First-principles data

r2SCAN+SOC predicts that Ba₃Ga₂TiO₈ [P3̄m1] has an Eg (r2SCAN+SOC) of 3.08 eV.
r2SCAN+SOC gives C₁₆H₁₆N₆O₈ [C2] an Eg (r2SCAN+SOC) of 3.51 eV.
r2SCAN+SOC gives RbKAs2O6 [C2/c] an Eg (r2SCAN+SOC) of 4.11 eV.
r2SCAN+SOC gives Ba3SrY2Sb2O12 [R3] an Eg (r2SCAN+SOC) of 4.76 eV.
r2SCAN+SOC predicts that Rb2Zn3PdF12 [R-3m] has an Eg (r2SCAN+SOC) of 1.11 eV.
r2SCAN+SOC predicts that AgHfO(AsO₄) [C2/c] has an Eg (r2SCAN+SOC) of 2.43 eV.
r2SCAN+SOC predicts that C₈H₃₆N₄O₁₆P₄ [P1̄] has an Eg (r2SCAN+SOC) of 6.25 eV.
r2SCAN+SOC gives C₁₆H₉N₃O₂S₂ [P2₁] an Eg (r2SCAN+SOC) of 1.55 eV.
r2SCAN+SOC predicts that KRaYB₆O₁₂ [R3] has an Eg (r2SCAN+SOC) of 5.75 eV.
r2SCAN+SOC predicts that sinnerite (Cu₆As₄S₉) has an Eg (r2SCAN+SOC) of 0.47 eV.
Experimentally, SrTa2O6 (orthorhombic, Pnma) has a band gap of 4.4 eV. r2SCAN+SOC predicts that SrTa2O6 [C2/m] has an Eg (r2SCAN+SOC) of 4.69 eV.
Measurements on PbTa4O11 (R3) find a band gap of 3.8 eV (powder). r2SCAN+SOC predicts that PbTa₄O₁₁ [R32] has an Eg (r2SCAN+SOC) of 3.62 eV.
r2SCAN+SOC gives C₁₃H₁₈N₂O [P2₁] an Eg (r2SCAN+SOC) of 3.42 eV.
r2SCAN+SOC gives C₁₉H₁₃N₃ [P1̄] an Eg (r2SCAN+SOC) of 2.97 eV.
r2SCAN+SOC predicts that RbKHgO [Imm2] has an Eg (r2SCAN+SOC) of 0.88 eV.
r2SCAN+SOC predicts that C₁₂H₁₀N₄O₂ [P2₁/c] has an Eg (r2SCAN+SOC) of 3.02 eV.
r2SCAN+SOC gives Sr₃B₆O₁₁(OH)₂ [P1̄] an Eg (r2SCAN+SOC) of 5.74 eV.
r2SCAN+SOC predicts that C₁₂H₁₇NO₄ [C2/c] has an Eg (r2SCAN+SOC) of 3.63 eV.
r2SCAN+SOC gives CaPdTeO6 [P-31c] an Eg (r2SCAN+SOC) of 2.23 eV.
r2SCAN+SOC predicts that C14H4Cl2N2O6 [P21/c] has an Eg (r2SCAN+SOC) of 2.26 eV.
r2SCAN+SOC predicts that Rb₂PbHgCl₆ [R3̄] has an Eg (r2SCAN+SOC) of 1.88 eV.
r2SCAN+SOC predicts that calcium magnesium metasilicate [C2/c] has an Eg (r2SCAN+SOC) of 5.37 eV.
r2SCAN+SOC gives K₂Li₂ThO₄ [C2/m] an Eg (r2SCAN+SOC) of 4.00 eV.
r2SCAN+SOC gives In₃IBr₂ [I4/mmm] an Eg (r2SCAN+SOC) of 0.92 eV.